Cd8S7Se (space group P3m1) by HSE06+D3(BJ) => calculated band gap 1.9 eV
InAl3AsSb3 (space group Cm) by r²SCAN => energy of formation -0.3 eV per atom
ZrSiC2 (space group R3m), +3.6% biaxial strain in the (0001) plane by GGA-PBEsol => strain normal to the (0001) plane -1.992 %
GeSi3 (space group C2), under biaxial strain of -3% in the (001) plane by Tersoff (force field) (remark: without LO-TO splitting) => top optical phonon 593 cm⁻¹ [experiment: Si0.75Ge0.25 (diamond-type random alloy, Fd-3m): highest zone-centre phonon 502 cm⁻¹ (film, 300 K, Raman scattering)]
vanadium selenide (VSe2), 2D sheet, strained +2% along both in-plane axes by SevenNet-0 (machine-learned potential) => lowest optical phonon at the zone centre (negative if imaginary) 109.2 cm⁻¹
Ta3Ge2Si4 (space group C2), [100] axis strained uniaxially by +1% by GGA-PBE => longest distance from Ta to its first shell of neighbours 3.300 Å, mean transverse strain -0.168 %
SnGeSi (space group P3m1), +2.4% uniaxial deformation along [0001], cell otherwise fixed by GGA-PBE => density of states within about 0.2 eV of the Fermi level 0.054 states/eV per atom, energy relative to the unstrained cell 5.365 meV/atom, uniaxial stress, positive in tension 2.721 GPa
In2Ga3N2As3 (space group Imm2), -0.5% uniaxial strain along [100] by PET-MAD-S 1.6 (machine-learned potential) => volume 19 Å³ per atom
VNbSe4 (space group Cmmm) by GGA-PBE => density 5.644 g/cm³, mean distance to the nearest neighbour 2.510 Å, lattice constant a 8.756 Å, lattice constant b 8.862 Å, lattice constant c 3.486 Å, mean distance from the Se site to its 3 nearest neighbours 2.540 Å
iron bromide (FeBr2), 2D sheet, strained +4% along both in-plane axes by GGA-PBEsol => net moment 1.3 μB per atom
intermetallic W6IrPt (space group P4/mmm) by r²SCAN => density of states within about 0.2 eV of the Fermi level 0.783 states/eV per atom
NaCl-type AgI by HSE06@PBE => calculated band gap 1.8 eV [experiment: AgI (wurtzite, P63mc): band gap 2.8 eV (300 K)]
CsGaS2-mC16, [010] axis strained uniaxially by -1% by PET-OMat-S (machine-learned potential) => volume 33 Å³ per atom [experiment: unstrained CsGaS2 (C2/c): volume 30.83 Å³/atom (diffraction)]
Fe3CoMnNi (space group P4mm), +3.6% shear strain between [001] and [110] by PET-OMat-S (machine-learned potential) => energy relative to the unstrained cell 9.378 meV/atom, shear stress 5.440 GPa
manganese vanadium nitride (MnVN2) (space group R-3m) by GGA-PBE => lattice constant a 2.894 Å, lattice constant c 14.45 Å, density 6.366 g/cm³, mean distance to the nearest neighbour 2.056 Å, shortest distance from V to its first shell of neighbours 2.066 Å, longest distance from V to its first shell of neighbours 2.066 Å
Ta2VCN2 (space group Pm) by GGA-PBEsol => energy of formation -0.9 eV per atom